Calculated properties

When Co2Si2Zr [I4/mmm] is calculated with PET-OMAD-S (machine-learned potential) (remark: without LO-TO splitting), the top zone-centre optical mode is 505 1/cm.

We ran DFT (PBEsol) on ordered Ga0.25Al0.75N [P-4m2] (+1% axial strain in the [001] direction) and found that its average Poisson strain is -0.348 %.

When NbAs2 [C2/m] is calculated with DFT (PBEsol), the G_VRH is 96.93 GPa, the VRH-averaged elastic modulus E is 236.0 GPa, the νH is 0.217, the vL (polycrystal) is 5.949 km s⁻¹, the polycrystalline transverse sound velocity is 3.575 km s⁻¹ and the Debye temperature from elastic constants is 451.6 K.

When rock-salt YS [Fm-3m] is calculated with DFT (PBE) (remark: without LO-TO splitting), the top zone-centre optical mode is 282 1/cm.

We ran DFT (PBEsol) on CaF2-type Ga2Pt (biaxially strained by -3% in the (110) plane, cell otherwise fixed) and found that its D(E) averaged from about 0.2 eV below to about 0.2 eV above EF is 0.352 states/eV per atom, its average vF is 11.12 10⁵ m/s, its direction-averaged Drude plasma frequency is 8.580 eV, its direction-averaged ρλ is 7.825 10⁻¹⁶ Ω m² and its average of the two in-plane principal stresses (tension taken as positive) is -10.17 GPa.

When B2 YRh [Pm-3m] is calculated with DFT (PBEsol), the average volume per atom is 19.4 Å³/atom. When YRh (Pm-3m) is measured, the volume is 19.77 Å³/atom (diffraction).

When Co6MoTi [P-6m2] is calculated with r2SCAN meta-GGA, the enthalpy of formation is 0.01 eV atom⁻¹.

We ran PBE+D3(BJ) on rock-salt NaCl [Fm-3m] and found that its average volume per atom is 22.1 Å³/atom. Experimentally, NaCl (Fm-3m) has a volume of 22.43 Å³/atom (298 K, diffraction).